{"compound": "ZnPbSe2", "space_group": "Pmn2_1, #31", "method": "DFT-r2SCAN", "ρ [g/cc]": 6.280, "mean nearest-neighbour (NN) spacing [angstrom]": 2.542, "lattice parameter a [angstrom]": 4.125, "b lattice parameter [angstrom]": 10.51, "lattice constant c [angstrom]": 5.250, "average distance from the Pb site to its 4 nearest neighbors [angstrom]": 3.026}
{"compound": "CdAgKSeS", "space_group": "P-1, #2", "method": "DFT-r2SCAN", "ΔEf [eV/atom]": -0.81}
{"compound": "MoFe3Si2", "space_group": "P4/mmm", "system": "-0.8% uniaxial strain along [001]", "method": "DFT (LDA)", "average volume per atom [Å^3/atom]": 10.8}
{"compound": "famatinite Cu3SbS4", "space_group": "I-42m", "method": "SevenNet-l3i5 (machine-learned potential)", "average volume per atom [Å^3/atom]": 19.8, "experimental value": "volume = 19.55 Å³/atom (diffraction)"}
{"compound": "GaLaO3", "space_group": "P6_3/mmc, #194", "method": "r2SCAN+D3(BJ)", "lowest zone-centre optic mode frequency (negative when imaginary) [cm-1]": 53.30, "mean electronic dielectric constant ε∞": 4.117, "direction-averaged n(0)": 2.029, "optical anisotropy Δn (ne − no)": -0.019}
{"compound": "CuAg2Ca3", "space_group": "Cmmm, #65", "method": "LAK", "remark": "doubtful: it includes the strain energy of another functional's geometry", "ΔEf [eV/atom]": -0.13}
{"compound": "MoNi", "space_group": "Pmma", "system": "on the lattice of MoIr", "method": "MS1", "near-Fermi-level density of states (DOS, window half-width ≈ 0.2 eV) [states/eV per atom]": 0.968, "⟨vF⟩ [10⁵ m/s]": 2.969}
{"compound": "CdRhNiPb", "space_group": "F-43m", "method": "HISS", "average volume per atom [Å^3/atom]": 16.2}